DFT results

When the point defect V_O⁰ in AuRb₅O₂Po [P4/mmm] (36-atom supercell, referenced to the pure elements) is calculated with r2SCAN+D3(BJ), the energy of formation is 3.61 eV.
When the point defect Li_Ga (10-fold site) in Ga₆Zn₂Ba [P4/mmm] (1-in-24 replacement) is calculated with r2SCAN+SOC, the density of states within about 0.4 eV of the Fermi energy is 0.308 states/eV per atom.
We ran HSE12s on CdPb₄S₅ [Immm] and found that its theoretical E_g^dir is 1.178 eV.
When Na2Li2PbSb2 [R-3m] is calculated with PBEsol, the harmonic average of the effective mass of holes over crystal directions is 0.430 mₑ, the Hill-averaged shear modulus G_H is 19.73 GPa, the E_VRH is 48.27 GPa, the elastic stiffness c11 is 58.90 GPa and the elastic stiffness c12 is 15.12 GPa.
When the point defect C_Si in wurtzstannite ZnCu₂SiSe₄ (1-in-4 replacement) is calculated with r2SCAN+rVV10+SOC (remark: doubtful: it includes the strain energy of another functional's geometry), the energy of substitution is 4.02 eV.
When ThSi2-type YSi₂ [I4₁/amd] is calculated with WC, the density of states within about 0.4 eV of the Fermi energy is 0.457 states/eV per atom.
When the point defect Y_Ca (site 2 of 2) in Pd₃CaSi₂ [Imm2] (1-in-6 replacement) is calculated with HSE12s, the density of states within about 0.4 eV of the Fermi energy is 0.309 states/eV per atom.
When delafossite AlAgO₂ [R3̄m] is calculated with r2SCAN, the atomic volume is 11.0 Å^3/atom. In experiments on AlAgO2 (P63/mmc), the volume is 11.09 Å³/atom (diffraction).
When a (101) film of Ta3WMn2 (about 12 Å thick ({310} on the underlying cubic axes)) is calculated with HSE06, the magnetization M is 0.35 μB per atom.
We ran r2SCAN+rVV10 on the point defect V_O⁰ (site 1 of 3) in a sheet of As₂O₃ (supercell of 20 atoms) and found that its VBM depth below vacuum is 5.52 eV.
When Au substituting for Hf (4-fold site) in Hf3Si2 [P4/mbm] (1 in 24) is calculated with TM (remark: doubtful: it includes the strain energy of another functional's geometry), the energy of substitution is 0.99 eV.
When the (1 0 0) surface plane of RuRb₂Cl₅Br [I4mm] (7.0 Å slab) is calculated with r2SCAN, the VBM depth below vacuum is 6.08 eV.
When the (101̄0) surface plane of Ga₃CoZr₂ [P6₃/mmc] (13.5 Å slab) is calculated with MACE-MPA-0 (machine-learned potential), the surface energy γ is 1.58 J m⁻².
When the point defect V_O⁰ (site 1 of 2) in ordered Sr₀.₅Ca₀.₅CrO₄ [I4̄m2] (supercell of 36 atoms) is calculated with HSE06, the average displacement of first-nearest-neighbor atoms away from the defect site is 1.040 Å and the max. displacement of host atoms is 1.041 Å.
When Bi₂PdLa [P4/nmm] is calculated with HSE06 (remark: doubtful: it includes the strain energy of another functional's geometry), the ΔE_f is -0.90 eV/atom.
When the (112̄0) surface plane of CaCsSbBr₆ [P312] (14.7 Å slab) is calculated with r2SCAN, the VBM depth below vacuum is 6.71 eV.